| Formula | Symmetry | System | Theory | Remark | Result | observed |
|---|---|---|---|---|---|---|
| B11 TiAg | P4/nmm | - | DFT-PBEsol | - | length of lattice vector a 2.872 angstrom; c-axis lattice parameter 8.040 angstrom; ρ 7.800 g cm⁻³; average nearest-neighbor distance 2.819 angstrom; minimum interatomic distance 2.766 angstrom | a = 2.903 Å |
| CsHgSb | #194 | - | DFT-PBEsol | - | length of lattice vector a 4.848 angstrom; c-axis lattice parameter 11.57 angstrom | - |
| TaMoSe₃Te | #156 | substitutional Sb impurity at the Se site (SbSe) (site 2 of 3), 3.7% Sb | rev-vdW-DF2 | doubtful: the cells may differ in a second way, such as a distortion that only some of them made, so their differences needn't come from the stated change | length of lattice vector a 3.415 angstrom; c-axis lattice parameter 13.36 angstrom; average distance from the dopant site to its 3 nearest neighbors 2.816 angstrom; per-atom volume change ΔV/V0 0.050 % | - |
| Sr₂HfTiO₆ | #87 | - | DFT-PBEsol | - | length of lattice vector a 5.600 angstrom; c-axis lattice parameter 8.051 angstrom; ρ 6.545 g cm⁻³; average nearest-neighbor distance 2.096 angstrom; minimum interatomic distance 1.958 angstrom | - |
| Mo₃S₄SeTe | #8 | substitutional P impurity at the S site (PS) (site 1 of 4), 1 in 20 | r2SCAN+D3(BJ) | - | length of lattice vector a 12.87 angstrom; b-axis length 3.264 angstrom; c-axis lattice parameter 9.944 angstrom; average distance from the dopant site to its 3 nearest neighbors 2.405 angstrom; per-atom volume change ΔV/V0 -0.882 % | - |
| HfSiC2 | R3m | - | DFT-PBEsol | - | length of lattice vector a 3.281 angstrom; c-axis lattice parameter 16.68 angstrom | - |
| CoNi₂Si₆ | #164 | - | DFT-PBE | - | length of lattice vector a 3.820 angstrom; c-axis lattice parameter 9.333 angstrom; ρ 4.854 g cm⁻³; average nearest-neighbor distance 2.314 angstrom; minimum interatomic distance 2.286 angstrom | - |
| VNbN₂ | #156 | - | DFT-PBE | - | length of lattice vector a 3.107 angstrom; c-axis lattice parameter 5.722 angstrom; ρ 5.965 g cm⁻³; average nearest-neighbor distance 1.910 angstrom; minimum interatomic distance 1.842 angstrom | - |
| sodium iron arsenide | #129 | - | DFT-PBEsol | - | length of lattice vector a 3.869 angstrom; c-axis lattice parameter 6.858 angstrom | a = 3.949, c = 7.04 Å (anti-PbFCl structure, Na-deficient) |
| calcite-type chromium borate | - | substitutional N impurity at the O site (NO), 1 in 24 | DFT (r2SCAN) | - | length of lattice vector a 4.592 angstrom; c-axis lattice parameter 14.24 angstrom; ⟨dNN⟩ at the dopant site 1.466 angstrom; per-atom volume change ΔV/V0 -0.094 % | - |
| SnGe₃Si₂N₈ | #6 | substitutional O impurity at the N site (ON) (site 7 of 8), 1 in 16 | DFT (r2SCAN) | - | length of lattice vector a 8.026 angstrom; b-axis length 3.082 angstrom; c-axis lattice parameter 8.109 angstrom; average distance from the dopant site to its 3 nearest neighbors 1.917 angstrom; per-atom volume change ΔV/V0 1.766 % | - |
| alpha-silicon nitride | #159 | substitutional S impurity at the N site (SN) (site 2 of 4), 1 in 16 | DFT (LDA) | - | length of lattice vector a 7.905 angstrom; c-axis lattice parameter 5.570 angstrom; average distance from the dopant site to its 3 nearest neighbors 2.079 angstrom; per-atom volume change ΔV/V0 4.210 % | - |